We ran TM on TaNbPd (space group P4/nbm) (superlattice, 2/2 stacking) and found that its electronic density of states near the Fermi level (within about 0.4 eV) is 0.932 states/eV per atom. We ran SOGGA on HfZrRh2Pd2Ag2 (space group Pmmm) (2 + 2 superlattice) and found that its optical reflectivity at a wavelength of 589 nm is 59.87 %, its refractive index n (λ = 589 nm) is 5.794, its extinction coefficient k at 589 nm is 3.405, its refractive index n (λ = 193 nm) is 1.189 and its extinction coefficient k at 193 nm is 2.019. We ran DFT (LDA) on Pt<sub>2</sub>B (space group P6<sub>3</sub>/mmc) and found that its electronic density of states near the Fermi level (within about 0.4 eV) is 0.527 states/eV per atom. When Co<sub>2</sub>LiGe (space group Fm-3m) is calculated with PET-OMat-S (machine-learned potential), the V/N is 11.0 A^3/atom. Measurements on it find a volume of 11.41 Å³/atom (diffraction). We ran DFT-PBEsol on Cs2LaScCd2S6 (space group C2/m) (1 + 1 superlattice) and found that its m<sub>e</sub>* is 1.10 m0. We ran r²SCAN+D3(BJ) on a 2D form of SrH<sub>2</sub>S<sub>2</sub> (double layer, interlayer rotation 180°, H at the S top site) and found that its ionization energy is 5.47 eV. When Hf<sub>2</sub>Ga (space group I4/mcm) is calculated with MS-B86bl, the electronic density of states near the Fermi level (within about 0.4 eV) is 1.009 states/eV per atom. When 1T-manganese diselenide (space group P-3m1) is calculated with LDA (VWN), the electronic density of states near the Fermi level (within about 0.4 eV) is 0.641 states/eV per atom, the spin polarisation near the Fermi level is -26.91 % and the largest local magnetic moment (spin contribution) is 2.865 μB. In experiments on MnSe2 (pyrite, Pa-3), the ordered moment is 5 μB (for Mn).